DFT results

Task: estimate the PET-OMat-S (machine-learned potential) result for Hf4CdGaN2 in P-6m2, No. 187.
Answer: volume 16 Å³/atom

Experiment gives C50H60N4S2 (P-1) at ambient pressure a volume of 9.71 Å³/atom (293 K, diffraction).
Q: What does r²SCAN+D4 give for C50H60N4S2 in P-1, No. 2 (at 4 gigapascals)?
A: The volume is 8 Å³/atom.

Q: What does rVV10 give for C5H4N2Se2 in P21/m?
A: The volume is 12 Å³/atom.

Task: estimate the PET-MAD-S 1.6+D3(BJ) (machine-learned potential) result for C8H18As2O4 in C2/m (at 4 GPa).
Answer: volume 9 Å³/atom

Task: estimate the DFT (PBEsol) result for TaNiCu2 in Pmmn.
Answer: volume 13 Å³/atom

Task: estimate the HISS result for NbCo2B4 in Immm.
Answer: volume 8 Å³/atom

Q: What does DFT (PBEsol) give for ZrAgGa in P63/mmc, No. 194?
A: The volume is 18 Å³/atom.

Q: What does PET-OMat-S (machine-learned potential) give for GeSn8C in R3m?
A: The volume is 31 Å³/atom.

Q: What does rev-vdW-DF2 give for Mg2Ge5ZnO8 in P4mm (at 1.5 GPa)?
A: The volume is 14 Å³/atom.

Task: estimate the DFT (PBEsol) result for YTeF in P63/mmc, No. 194 (+3.6% uniaxial deformation along [11-20]).
Answer: volume 24 Å³/atom

In experiments on AgAlO2 (P63/mmc), the volume is 11.09 Å³/atom (diffraction).
Task: estimate the TPSS result for 2H delafossite silver aluminate.
Answer: volume 11 Å³/atom

Task: estimate the DFT (PBEsol) result for TaIrCo4 in F-43m, No. 216 (+1.5% biaxial strain parallel to (001)).
Answer: volume 12 Å³/atom

Task: estimate the r²SCAN+D3(BJ) result for C14H24Ge2 in C2/m, No. 12.
Answer: volume 10 Å³/atom

Task: estimate the DFT (PBEsol) result for Ba2Al3GaO8 in P3.
Answer: volume 15 Å³/atom

In the lab, C28H24N2O4S4 (P-1) at ambient pressure shows a volume of 10.78 Å³/atom (296 K, diffraction).
Task: estimate the r²SCAN+D3(BJ) result for C28H24N2O4S4 in P-1 (at 1 GPa).
Answer: volume 9 Å³/atom

Q: What does SOGGA give for La3IrCuNiAl3 in P-62m, No. 189?
A: The volume is 20 Å³/atom.

Q: What does vdW-DF3-opt2 give for CdMg5S5Se in P3m1, No. 156?
A: The volume is 24 Å³/atom.

Task: estimate the DFT (PBEsol) result for AlB2N2P in Imm2.
Answer: volume 9 Å³/atom

Q: What does DFT (r2SCAN) give for ZnSc2GeN4 in I-42m, No. 121?
A: The volume is 13 Å³/atom.

Task: estimate the DFT (r2SCAN) result for LiCu3 in Pm-3m.
Answer: volume 12 Å³/atom

Task: estimate the DFT (r2SCAN) result for SrAuGe2 in Cmcm, No. 63 (-1% biaxial strain parallel to (001)).
Answer: volume 23 Å³/atom

Q: What does DFT (PBEsol) give for Ba2ScSnO6 in P4/mmm (P4/mmm order with 33% unlike pairs)?
A: The volume is 14 Å³/atom.

Task: estimate the DFT (PBEsol) result for Pd5TlSb in P4/mmm, No. 123.
Answer: volume 17 Å³/atom

In experiments on Ag3PS4 (Pmn21), the volume is 21.32 Å³/atom (diffraction).
Q: What does DFT (r2SCAN) give for silver thiophosphate in I-42m, No. 121?
A: The volume is 22 Å³/atom.

Q: What does DFT (PBEsol) give for SrNiCoSn2 in P4/nmm, No. 129 (-1% biaxial strain parallel to (001))?
A: The volume is 20 Å³/atom.

Task: estimate the hybrid DFT (HSE06) result for ordered Ba0.5Ca0.5Mg2As2 in Cmme, No. 67.
Answer: volume 24 Å³/atom

Task: estimate the PET-OMat-S (machine-learned potential) result for Ni6PtGe4 in P3m1, No. 156.
Answer: volume 13 Å³/atom

When unstrained V (Im-3m) is measured, the volume is 13.78 Å³/atom (diffraction).
Task: estimate the DFT (r2SCAN) result for vanadium in Im-3m, No. 229 (+0.75% uniaxial deformation along [111]).
Answer: volume 13 Å³/atom

Q: What does DFT (LDA) give for ZnSiSe in P3m1, No. 156?
A: The volume is 17 Å³/atom.

Task: estimate the r²SCAN-L result for Zr4GaSiC2 in P-6m2.
Answer: volume 17 Å³/atom

Task: estimate the hybrid DFT (HSE06) result for Ta4MgC2As in P-6m2.
Answer: volume 15 Å³/atom

Q: What does r²SCAN+SOC give for Mo3CAs in Cmcm, No. 63 (+1.5% biaxial strain parallel to (001))?
A: The volume is 14 Å³/atom.